DFT results

Calculations on a Ga_Pb center (site 1 of 2) in Pb3Cd2S5 (C2/m) (1-in-9 replacement) with PBEsol yield a lattice constant a of 6.977 Å, a lattice constant b of 4.005 Å, a lattice constant c of 16.39 Å, a mean distance from the doped site to its 6 nearest neighbours of 2.582 Å and a change in volume per atom of -2.165 %. Calculations on a N_O center in SrAgO2 (P4/mmm) (1-in-16 replacement) with r2SCAN yield a substitution energy of 4.7 eV. Calculations on an Y2RhNiAl(100) slab (Imm2) (4.1 Å thin film) with LDA (remark: doubtful) yield a density of states within about 0.2 eV of the Fermi level of 0.786 states/eV per atom. Calculations on a Sc5BiSe4(100) slab (Immm) (7.8 Å thin film) with BEEF-vdW (remark: doubtful: it includes the strain energy of another functional's geometry) yield a surface energy of 0.8 J/m². Calculations on HfTi3O8 (Cm) with r2SCAN yield a lattice constant a of 10.54 Å, a lattice constant b of 3.845 Å and a lattice constant c of 7.656 Å. With LDA (VWN), we obtain for a Zn_In center (site 1 of 3) in CoIn6 (P4/mmm) (1-in-24 replacement) a density of states within about 0.4 eV of the Fermi level of 0.590 states/eV per atom. Calculations on the (11-20) surface of MnRh3Ga2 (P-3m1) (4.2 Å film) with HSEsol yield a net magnetic moment of 0.9 μB per atom. Calculations on a neutral In vacancy (site 2 of 2) in In3AlN4 (Amm2) (32-atom cell) with AM05 yield a net spin moment of the cell of 2.999 μB and a largest spin moment on one atom of 0.630 μB. With optB88-vdW, we obtain for a Sn_Sb center (site 1 of 3) in Ga7As4Sb3 (P1) (1-in-6 replacement) a computed gap between filled and empty levels of 0.000 eV. Calculations on a Sc_Sn center in ilmenite cadmium metastannate (R-3) (1-in-8 replacement) with HSE06 yield a substitution energy of -2.1 eV. Calculations on a neutral Ni_V center in NiV2F12 (P-1) (supercell of 45 atoms) with r2SCAN+rVV10 yield a mean outward shift of the defect site's first shell of neighbours of 0.001 Å and a largest shift of a host atom of 0.125 Å. Calculations on the (311) face of Cu3Ge (copper germanide) (Pm-3m) (11.0 Å thin film) with r2SCAN+SOC yield a work function of 4.5 eV. Experiment gives Cu3Ge (ε1, orthorhombic, Pmmn) a work function of 4.47 eV (film, epitaxial on c-plane sapphire, average, calibrated against HOPG, KPFM). With HSE06, we obtain for the (10-10) surface of La3NiSn (P63/mmc) (12.8 Å film) a work function of 3.0 eV. With PET-MAD-S 1.6 (machine-learned potential), we obtain for a Ba2MgBi2(100) slab (Cmc2_1) (5.0 Å thin film) a surface energy of 0.5 J/m². Calculations on a CaPd2Au4(101) slab (I4/mmm) (8.4 Å thin film) with HSE06 yield a computed band gap of 0.0 eV. With r2SCAN, we obtain for Nb4B7C (P-6m2) a formation energy of -0.5 eV per atom. Calculations on an Au_Hf center in cotunnite hafnia (1-in-8 replacement) with AM05 yield a computed widest gap near the Fermi level of 2.083 eV and a computed gap between filled and empty levels of 0.174 eV. Measurements on undoped HfO2 (P21/c) find a band gap of 5.9 eV. With r2SCAN, we obtain for an Y6MnSn2(10-10) slab (P-62m) (20.9 Å thin film) a density of states within about 0.2 eV of the Fermi level of 0.651 states/eV per atom and a largest spin moment on one atom of 4.116 μB. Calculations on an anticotunnite lithia(001) slab (8.7 Å thin film) with HSE06 yield a computed smallest direct gap of 3.828 eV. With DSH, we obtain for an Au_Mg center in MgBeZn2O4 (I-42m) (1-in-4 replacement) (remark: doubtful: a hybrid seldom loses a moment, so this one has probably kept a false state from its start) a computed widest gap near the Fermi level of 1.972 eV, a computed gap between filled and empty levels of 0.000 eV, a net spin moment of the cell of 0.000 μB and a largest spin moment on one atom of 0.000 μB. With r2SCAN, we obtain for Ca3MgIn (Cmcm) a density of states within about 0.2 eV of the Fermi level of 0.516 states/eV per atom. Calculations on Se substituting for S (site 1 of 3) in Cu3PS4 (Pmn21) (1 in 16) with PBEsol+D3(BJ) yield a computed widest gap near the Fermi level of 1.166 eV and a computed gap between filled and empty levels of 1.166 eV. With r2SCAN, we obtain for Pb substituting for In in InGaZnO4 (R3m) (1 in 4) a lattice constant a of 3.343 Å, a lattice constant c of 25.84 Å, a mean distance from the doped site to its 6 nearest neighbours of 2.310 Å and a change in volume per atom of 2.259 %. With SevenNet-l3i5 (machine-learned potential), we obtain for NaAgF2 (C2/m) a bulk modulus of 37 GPa.